{"compound": "Hf2La2O5S2", "space_group": "I4/mmm, tetragonal", "system": "free carriers (electrons)", "method": "HSE06 with spin–orbit coupling", "Seebeck coefficient α for a doping density of 1e+18/cm³ at 300 K [μV K⁻¹]": -474, "Seebeck coefficient α for a doping density of 1e+19/cm³ at 300 K [μV K⁻¹]": -276, "Seebeck coefficient α for a doping density of 1e+20/cm³ at 300 K [μV K⁻¹]": -89}
{"compound": "YbKSiS4", "space_group": "P21, monoclinic", "system": "temp. 600 K", "method": "r2SCAN", "κ_L [W m-1 K-1]": 0.57, "lattice thermal conductivity without isotope scattering [W m-1 K-1]": 0.58, "lattice thermal conductivity of a polycrystal with 100 nm grains [W m-1 K-1]": 0.50, "lattice heat diffusivity [mm²/s]": 0.35, "heat capacity at constant volume (C_v) [MJ/(m³ K)]": 1.63, "specific-heat-weighted anharmonic phonon linewidth in percent of frequency": 7.4}
{"compound": "BaAl2O4", "space_group": "Ama2", "method": "r2SCAN", "position of the strongest infrared absorption band [1/cm]": 824, "integrated IR intensity (strongest peak) [km/mol]": 653, "infrared intensity sum [km/mol]": 4257, "highest infrared-active longitudinal optical mode frequency [1/cm]": 958}
{"compound": "2H-AgInO2", "space_group": "P63/mmc", "method": "r2SCAN", "cell volume per atom [A^3/atom]": 14.8, "observed": "AgInO2 (R-3m): volume 14.63 Å³/atom (diffraction)"}
{"compound": "MnMg4Te4Se", "space_group": "I-4, tetragonal", "system": "temp. 300 K", "method": "r²SCAN+rVV10", "phonon frequency at which cumulative κ_lat reaches 50% of the total [1/cm]": 30, "phonon frequency at which cumulative κ_lat reaches 90% of the total [1/cm]": 65}
{"compound": "PdO2", "space_group": "R-3m", "system": "at 600 K", "method": "r²SCAN+rVV10", "phonon thermal conductivity in the a direction inside one 100 nm grain [W m-1 K-1]": 70, "κ_L ∥ b (within one 100 nm grain) [W m-1 K-1]": 70, "lattice thermal conductivity κ_L of an individual 100 nm crystallite along the c axis [W m-1 K-1]": 1.8}
{"compound": "Si3As4", "space_group": "P-43m", "method": "r2SCAN", "averaged LO-phonon energy E_LO [meV]": 43}
{"compound": "Sc4BCl6", "space_group": "Pbam, orthorhombic", "method": "r2SCAN", "remark": "may be too low, without LO-TO splitting", "maximum phonon wavenumber [1/cm]": 558}
{"compound": "SrBaAs2", "space_group": "P-62m, hexagonal", "system": "mobile holes (h⁺)", "method": "r²SCAN with spin–orbit coupling", "remark": "The undoped crystal's own electrons and holes change the coefficient by 10 μV/K or more up to 10¹⁸ per cm³ at 600 K and up to 10¹⁹ at 900 K, and the second set's often at heavier doping and lower temperature too. Those values, of which some even have their sign reversed, hang on the gap, and on giving electrons and holes the same relaxation time. r2SCAN usually makes a gap too narrow. HSE06 gives these bands a gap of 0.82 eV", "Seebeck coefficient α for a doping density of 1e+18/cm³ at 600 K [μV K⁻¹]": 266, "Seebeck coefficient α for a doping density of 1e+19/cm³ at 600 K [μV K⁻¹]": 363, "Seebeck coefficient α for a doping density of 1e+20/cm³ at 600 K [μV K⁻¹]": 189, "Seebeck coefficient α for a doping density of 1e+21/cm³ at 600 K [μV K⁻¹]": 70}
{"compound": "CaFeSnP3O12", "space_group": "R3c, rhombohedral", "method": "r²SCAN+U", "rms thermal displacement of P atoms parallel to c at 298 K [Å]": 0.074, "rms displacement of P perpendicular to c at 298 K [Å]": 0.064, "rms thermal displacement of O atoms parallel to c at 298 K [Å]": 0.106, "rms displacement of O perpendicular to c at 298 K [Å]": 0.112}
{"compound": "SnY2F8", "space_group": "C2/m, monoclinic", "method": "r2SCAN", "remark": "has imaginary modes; without LO-TO splitting", "highest optical phonon frequency at Γ [1/cm]": 460}
{"compound": "KLi2O3H3", "space_group": "P21/m, monoclinic", "method": "r²SCAN and r²SCAN+rVV10", "optical permittivity ε_opt": 2.41, "ionic permittivity": 5.25, "refractive index (RI)": 1.55, "birefringence Δn": 0.028, "electronic zero-frequency reflectivity R(0)": 0.047, "electronic polarisability [Å³ per formula unit]": 6.32}